Simulation summary

[DFT-PBEsol] ZnNaHBr2 [Pmmm, No. 47]: density ρ = 4.268 g cm⁻³, average nearest-neighbor distance = 2.400 Å, a = 3.510 Å, unit-cell edge length b = 3.736 Å, cell length c = 7.393 Å, Br-site bond length averaged over the 2 nearest neighbours = 2.690 Å
[DFT-PBEsol] Ga2CuLa [Cmmm, No. 65], at a pressure of 9 GPa: volume = 18 Å³ per atom
[DFT-PBEsol] Ga3Al2As4Sb [R3m]: ΔEf = -0.3 eV atom⁻¹
[DFT-r2SCAN] NiPtCoFe [Pmm2, No. 25], [010] axis strained uniaxially by +1.6%: magnetic moment = 1.5 μ_B/atom [measured: unstrained Fe0.25Co0.25Ni0.25Pt0.25 (alloy, Fm-3m): saturation moment per atom = 1.456 μB (50 K, isothermal magnetization curve)]
[DFT-PBEsol] rock-salt AgCl [Fm-3m, No. 225] (remark: without LO-TO splitting): maximum zone-center phonon frequency (no LO-TO splitting) = 121 cm⁻¹ [measured: highest zone-centre phonon = 105 cm⁻¹ (290 K, far-infrared reflection)]
[MACE-MPA-0 (machine-learned potential)] Sn3CuO4 [P4/mmm, No. 123] (remark: without LO-TO splitting): maximum zone-center phonon frequency (no LO-TO splitting) = 494 cm⁻¹
[PBE+U] BiPbGd [I4_1/amd, No. 141]: a = 4.677 Å, cell length c = 33.19 Å
[DFT-PBEsol] NbTiSi4 [F222, No. 22], [100] axis strained uniaxially by -0.8%: largest Si–ligand distance in the first coordination shell = 3.238 Å, mean lateral strain ε_lat = 0.123 %
[DFT (LDA)] Nb2Ta2Zr3N7 [R3m, No. 160], constrained to the Ti3Ta2Nb2N7 lattice: DOS within ~0.4 eV of EF = 0.345 states/eV per atom
[DFT-PBEsol] Zr2SSe3, two-dimensional crystal: ionization potential (IP) = 6.4 eV
[DFT-PBEsol] MnPbCl2I2, two-dimensional crystal, in-plane strain: +4.8%, biaxial (remark: doubtful): average electron effective mass = 2.28 m_e
[DFT-PBEsol] gray antimony (Sb), at a pressure of 3 GPa (remark: doubtful): DOS within ~0.2 eV of EF = 0.143 states/eV per atom
[PBE+D3] InLi3 [Fm-3m, No. 225]: DOS within ~0.2 eV of EF = 0.389 states/eV per atom, mean carrier speed at the Fermi energy = 8.690 10⁵ m/s, VRH shear modulus G = 14.75 GPa, Young's modulus E in the Hill approximation = 36.88 GPa, elastic constant C11 = 31.79 GPa, elastic constant C12 = 20.93 GPa
[DFT-PBE] AuScGe [F-43m, No. 216]: VRH shear modulus G = 39.05 GPa, Young's modulus E in the Hill approximation = 103.2 GPa, elastic constant C11 = 127.9 GPa, elastic constant C12 = 80.43 GPa, elastic constant C44 = 54.51 GPa
[AM05] IrCo3 [Pmm2, No. 25]: magnetic moment = 1.2 μ_B/atom
[r²SCAN+rVV10] ThB12 [Fm-3m, No. 225], at a pressure of 5 GPa: DOS within ~0.4 eV of EF = 0.120 states/eV per atom
[DFT-PBE] NiCo3Si8 [C2/m, No. 12], [001] axis strained uniaxially by -2.4%: a = 12.73 Å, unit-cell edge length b = 3.840 Å, cell length c = 6.426 Å, density ρ = 4.947 g cm⁻³, average nearest-neighbor distance = 2.307 Å, minimum first-shell distance around Ni = 2.341 Å
[DFT-PBE] YLaO3 [P3m1, No. 156] (remark: doubtful): ne − no = -0.047
[DFT-PBEsol] Ni3PtSiGe3 [Pm, No. 6], (001) biaxial strain, ε∥ = -3%, ε⊥ = 0: DOS within ~0.2 eV of EF = 0.299 states/eV per atom, mean biaxial stress (tension positive) = -13.91 GPa
[PET-MAD-S 1.6+D3(BJ) (machine-learned potential)] SnGeO4 [Cmmm], -0.8% uniaxial strain along [100]: strain energy Es = 0.817 meV atom⁻¹, applied uniaxial stress (σ > 0 for tension) = -3.105 GPa
[DFT-PBE] SnGeN2 [Ima2, No. 46]: volume = 14 Å³ per atom
[DFT-PBEsol] rhombohedral GeTe, under biaxial strain of -0.5% in the (11-20) plane: out-of-plane strain normal to (11-20) = 0.221 %
[SevenNet-0 (machine-learned potential)] Sn2LaKO6 [I-42m, No. 121]: volume = 14 Å³ per atom
[DFT-r2SCAN] TaScMg2 [Pmm2, No. 25]: DOS within ~0.2 eV of EF = 0.919 states/eV per atom